First-principles data

r²SCAN run on BGaO₄Pb in No. 62 finished: volume = 12.3 Å³/atom; vs measured: volume 12.14 Å³/atom (299 K, diffraction)
r2SCAN+rVV10 run on BaZr4S8 in R-3m finished: density = 3.64 g/cm³, energy above competing phases = 22 meV/atom, cohesive energy = 5.84 eV/atom, states at Fermi level = 0.37 per eV per atom
r²SCAN run on CCeMo₂Si₂ in No. 123 finished: volume = 15.9 Å³/atom
r2SCAN+rVV10 run on Sc₂Se₃ in No. 70, non-spin-polarized finished: formation energy = -1.98 eV/atom
r²SCAN run on Ge₂IrNi in No. 31 finished: volume = 14.6 Å³/atom
GLLB-SC run on Ba3Sc2O6 in I4/mmm finished: calculated excess of the least direct gap over the band gap in GLLB-SC = 0.00 eV
r2SCAN+rVV10 run on Cd₂HgS₂Se(110) surface in No. 36 finished: ionization energy = 6.08 eV
r²SCAN run on K₂O₃Ti(311) surface in No. 63 finished: surface energy = 0.55 J/m2